DFT results

Mo (molybdenum) [Fm-3m, no. 225] | PBEsol | electronic density of states near the Fermi level (within about 0.2 eV) 1.230 states/eV per atom | mean Fermi velocity ⟨vF⟩ 5.575 10⁵ m/s
Cd3HgZn2Se6 [P3m1], -0.75% biaxial strain in the (0001) plane | PBE | εzz (z normal to the (0001) plane) 0.559 %
Br2N2Sr2Ti [I4/mmm, no. 139], external pressure of 10 GPa | PBE+rVV10L (remark: doubtful: the gap is so narrow that the bands may be crossed or inverted) | calculated energy gap 0.12 eV
rutile TiO2 [P42/mnm], +1.5% biaxial strain in the (001) plane | MACE-MPA-0 (machine-learned potential) | V/N 10.9 A^3/atom [expt.: unstrained TiO2 (P42/mnm): volume = 10.39 Å³/atom (diffraction)]
ordered AlP0.75As0.25 [I-42m, no. 121] | PBEsol | static dielectric constant ε0 10.8
GeHfO7Y2 [Cm, no. 8] | r2SCAN | lattice constant a 25.93 Å | b lattice parameter 3.627 Å | lattice parameter c 5.823 Å | mass density 6.588 g/cm3 | ⟨dNN⟩ 1.969 Å | lattice parameter β (conventional cell) 95.17 deg
Al2As3Ga3Sb2 [R3m, no. 160] | PBEsol | calculated energy gap 0.00 eV
scheelite-type INaO4 [I41/a, no. 88] | HSE06@PBE | calculated direct band gap 3.955 eV